Simulation summary

At the r2SCAN level, Sn5GeSi10 in P2 (+2% biaxial strain in the (100) plane) shows a lattice parameter a of 5.684 Å, a cell length b of 11.85 Å, a lattice parameter c of 5.930 Å, a crystal density of 3.937 g/cm3, a mean nearest-neighbour (NN) spacing of 2.479 Å and a minimum first-shell distance around Sn of 2.586 Å.

At the PBE level, Nb2Mo2CN3 in P2/m (-2% uniaxial strain along [010]) shows a lattice parameter a of 5.158 Å, a cell length b of 2.901 Å, a lattice parameter c of 5.530 Å, a crystal density of 8.665 g/cm3, a mean nearest-neighbour (NN) spacing of 2.173 Å and a minimum first-shell distance around C of 2.158 Å.

At the r2SCAN level, InGa3Al2N6 in Pm (+2% uniaxial strain along [010]) shows a lattice parameter a of 5.523 Å, a cell length b of 3.271 Å, a lattice parameter c of 7.863 Å, a crystal density of 5.400 g/cm3, a mean nearest-neighbour (NN) spacing of 1.927 Å and a minimum first-shell distance around Al of 1.884 Å.

According to PBE, Sr2HfTaO6 in P4/mmm has a lattice parameter a of 4.097 Å, a lattice parameter c of 8.222 Å, a crystal density of 7.589 g/cm3 and a mean nearest-neighbour (NN) spacing of 2.212 Å.

According to PBE, Cs3CoF6 in Fm-3m (remark: not the ground state) has a lattice parameter a of 9.585 Å, a crystal density of 4.312 g/cm3 and a mean nearest-neighbour (NN) spacing of 2.336 Å.

At the PBEsol level, Hf2NbVN4 in C2/m (+1.6% uniaxial strain along [010]) shows a lattice parameter a of 10.10 Å, a cell length b of 3.166 Å, a lattice parameter c of 5.373 Å, a crystal density of 10.92 g/cm3, a mean nearest-neighbour (NN) spacing of 2.163 Å and a minimum first-shell distance around N of 2.151 Å.

At the PBEsol level, a 2D sheet of InSe (+2% uniaxial strain along a shortest lattice vector) shows a lattice parameter a of 4.083 Å, a cell length b of 11.02 Å, a mean nearest-neighbour (NN) spacing of 2.654 Å, an out-of-plane distance between the outermost atoms of 3.338 Å, a minimum first-shell distance around In of 2.654 Å and a longest In bond length in the first coordination shell of 2.757 Å.

At the PBEsol level, Fe2Co2PdNi3 in Pmm2 (+2% biaxial strain in the (001) plane) shows a lattice parameter a of 3.631 Å, a cell length b of 3.640 Å, a lattice parameter c of 6.877 Å, a crystal density of 9.357 g/cm3, a mean nearest-neighbour (NN) spacing of 2.466 Å and a minimum first-shell distance around Pd of 2.539 Å.

According to PBEsol, La2Sb in I4/mmm (+0.8% biaxial strain in the (001) plane) has a lattice parameter a of 4.609 Å, a lattice parameter c of 17.92 Å, a crystal density of 6.972 g/cm3, a mean nearest-neighbour (NN) spacing of 3.281 Å, a minimum first-shell distance around Sb of 3.292 Å and a longest Sb bond length in the first coordination shell of 3.375 Å. Measurements on unstrained La2Sb (I4/mmm) find a = 4.626, c = 18.06 Å (powder, 298 K, X-ray diffraction) and a density of 6.87 g/cm³ (298 K, X-ray density).

At the PBEsol level, Hf2ZrTi3N6 in Cm shows a lattice parameter a of 13.51 Å, a cell length b of 3.104 Å, a lattice parameter c of 6.194 Å, a crystal density of 8.879 g/cm3, a mean nearest-neighbour (NN) spacing of 2.124 Å and an angle between the a and c axes of the conventional cell of 103.2 °.

At the r2SCAN level, Ni20B6Sn3 in Fm-3m (-3% uniaxial strain along [111]) shows a lattice parameter a of 10.55 Å, a crystal density of 9.025 g/cm3, a mean nearest-neighbour (NN) spacing of 2.111 Å, a minimum first-shell distance around Ni of 2.024 Å, a longest Ni bond length in the first coordination shell of 2.141 Å and a mean lateral strain ε_lat of 1.020 %. Experimentally, unstrained Ni20B6Sn3 (Fm-3m) has a = 10.598 Å (diffraction).

At the PBE+U level, NaSr4V3O12 in Im-3m shows a lattice parameter a of 7.918 Å.

At the r2SCAN level, HfTiIr2Si4 in Pm (at 1.5 GPa) shows a lattice parameter a of 4.675 Å, a cell length b of 3.864 Å, a lattice parameter c of 6.460 Å, a crystal density of 10.29 g/cm3, a mean nearest-neighbour (NN) spacing of 2.411 Å and a minimum first-shell distance around Hf of 2.456 Å.

At the PBEsol level, TaTi2PdSi4 in Pmmm (at 10 GPa) shows a lattice parameter a of 3.629 Å, a cell length b of 4.186 Å, a lattice parameter c of 7.164 Å, a crystal density of 7.559 g/cm3, a mean nearest-neighbour (NN) spacing of 2.531 Å and a minimum first-shell distance around Si of 2.511 Å.

According to PBEsol, BaZr3O6 in R32 (at 15 GPa) has a lattice parameter a of 5.867 Å, a lattice parameter c of 12.58 Å, a crystal density of 6.733 g/cm3, a mean nearest-neighbour (NN) spacing of 2.087 Å, a minimum first-shell distance around O of 2.011 Å and a longest O bond length in the first coordination shell of 2.200 Å.

At the PBE level, HfTi3O8 in C222 shows a lattice parameter a of 5.440 Å, a cell length b of 9.979 Å, a lattice parameter c of 5.446 Å, a crystal density of 5.055 g/cm3 and a mean nearest-neighbour (NN) spacing of 1.955 Å.

According to PBE+D3(BJ), W3MoSe8 in Pmm2 (+1.2% uniaxial strain along [010]) has a lattice parameter a of 3.277 Å, a cell length b of 12.93 Å, a lattice parameter c of 5.676 Å, a crystal density of 8.834 g/cm3, a mean nearest-neighbour (NN) spacing of 2.533 Å and a minimum first-shell distance around W of 2.529 Å.

According to PBEsol, VAsBr in Cmmm has a lattice parameter a of 8.578 Å, a cell length b of 8.954 Å, a lattice parameter c of 3.236 Å, a crystal density of 5.498 g/cm3, a mean nearest-neighbour (NN) spacing of 2.441 Å and a minimum first-shell distance around Br of 2.469 Å.

At the PBEsol level, Mn3Co6Ga2Sn in P-3m1 (-1.2% uniaxial strain along [0001]) shows a lattice parameter a of 4.055 Å, a lattice parameter c of 9.825 Å, a crystal density of 9.218 g/cm3, a mean nearest-neighbour (NN) spacing of 2.405 Å, a minimum first-shell distance around Mn of 2.380 Å and a longest Mn bond length in the first coordination shell of 2.899 Å.

According to PBEsol, tetragonal HfO2 has a lattice parameter a of 3.570 Å, a lattice parameter c of 5.141 Å, a crystal density of 10.67 g/cm3, a mean nearest-neighbour (NN) spacing of 2.076 Å, a minimum first-shell distance around O of 2.076 Å and a longest O bond length in the first coordination shell of 2.571 Å. In the lab, HfO2 (tetragonal, P42/nmc) shows a density of 10010 kg/m³.

At the PBEsol level, ZnO (-1.5% biaxial strain in the (0001) plane) shows a lattice parameter a of 3.183 Å, a lattice parameter c of 5.294 Å, a crystal density of 5.818 g/cm3, a mean nearest-neighbour (NN) spacing of 1.960 Å, a minimum first-shell distance around O of 1.960 Å and a longest O bond length in the first coordination shell of 1.964 Å. In the lab, unstrained ZnO (P63mc) shows a = 3.25, c = 5.206 Å. In the lab, unstrained ZnO (zincite, P63mc) shows a density of 5.606 g/cm³.

At the PBEsol level, W2MoO9 in Cmmm (-0.8% biaxial strain in the (001) plane) shows a lattice parameter a of 7.348 Å, a cell length b of 12.70 Å, a lattice parameter c of 3.806 Å, a crystal density of 5.684 g/cm3, a mean nearest-neighbour (NN) spacing of 1.893 Å and a minimum first-shell distance around Mo of 1.885 Å.

At the PBE+U level, SrNi3VO8 in R-3m shows a lattice parameter a of 5.813 Å and a lattice parameter c of 17.55 Å.

According to PBE, cubic perovskite PbZrO3 (at 8 GPa) has a lattice parameter a of 4.123 Å, a crystal density of 8.206 g/cm3, a mean nearest-neighbour (NN) spacing of 2.232 Å, a minimum first-shell distance around Pb of 2.916 Å, a longest Pb bond length in the first coordination shell of 2.916 Å and a volume strain ε_V of -4.522 %. In the lab, PbZrO3 (cubic perovskite, Pm-3m) at ambient pressure shows a density of 7.9826 g/cm³ (520 K, X-ray density from lattice constant). In the lab, PbZrO3 (cubic perovskite, paraelectric, Pm-3m) at ambient pressure shows a = 4.16 Å (523 K).

At the PBE level, HoNiSn3Sb in Cmmm shows a lattice parameter a of 4.515 Å, a cell length b of 28.86 Å and a lattice parameter c of 4.365 Å.

According to PBEsol, MnCoNi in P3m1 (+3% biaxial strain in the (0001) plane) has a lattice parameter a of 2.503 Å, a lattice parameter c of 5.893 Å, a crystal density of 8.959 g/cm3, a mean nearest-neighbour (NN) spacing of 2.402 Å, a minimum first-shell distance around Co of 2.376 Å and a longest Co bond length in the first coordination shell of 2.503 Å.

According to PBEsol, Al4PAs2Sb in Pm (-0.75% biaxial strain in the (010) plane) has a lattice parameter a of 6.606 Å, a cell length b of 4.074 Å, a lattice parameter c of 6.976 Å, a crystal density of 3.631 g/cm3, a mean nearest-neighbour (NN) spacing of 2.434 Å and a minimum first-shell distance around P of 2.350 Å.

According to PBE, PdPBr in P212121 (-1% biaxial strain in the (100) plane) has a lattice parameter a of 5.809 Å, a cell length b of 6.661 Å, a lattice parameter c of 6.681 Å, a crystal density of 5.582 g/cm3, a mean nearest-neighbour (NN) spacing of 2.329 Å and a minimum first-shell distance around Pd of 2.320 Å.

At the PBE level, MgZnO2 in P3m1 (P3m1 order with 25% unlike pairs) shows a lattice parameter a of 3.299 Å, a lattice parameter c of 10.41 Å, a crystal density of 4.119 g/cm3 and a mean nearest-neighbour (NN) spacing of 1.996 Å.

According to rev-vdW-DF2, Mo4SSeTe6 in P3m1 has a lattice parameter a of 3.457 Å, a lattice parameter c of 27.44 Å, a crystal density of 7.369 g/cm3 and a mean nearest-neighbour (NN) spacing of 2.652 Å.

At the PBEsol level, LaBiFe2O6 in R32 shows a lattice parameter a of 5.461 Å, a lattice parameter c of 13.01 Å, a crystal density of 8.239 g/cm3, a mean nearest-neighbour (NN) spacing of 2.031 Å, a minimum first-shell distance around Fe of 1.932 Å and a longest Fe bond length in the first coordination shell of 1.952 Å.

At the PBE level, epsilon-Cu3Sn in Pmmn (at 3 GPa) shows a lattice parameter a of 4.304 Å, a cell length b of 5.474 Å, a lattice parameter c of 4.843 Å, a crystal density of 9.004 g/cm3, a mean nearest-neighbour (NN) spacing of 2.624 Å and a smallest separation between any tin atom and another atom of 2.718 Å. As measured, Cu3Sn (Pmmn) has a = 4.32, b = 5.49, c = 4.74 Å (diffraction, on the paper's own axes). As measured, Cu3Sn (orthorhombic Cu3Ti type, Pmmn) at ambient pressure has a density of 8.9 g/cm³.